As measured, unstrained MnCoGe (P63/mmc) has a net moment of 0.927 μB/atom. We ran HSE06 on hexagonal MnCoGe (space group P63/mmc) (+1.6% biaxial strain in the (10-10) plane) and found that its magnetization M is 1.61 μB per atom.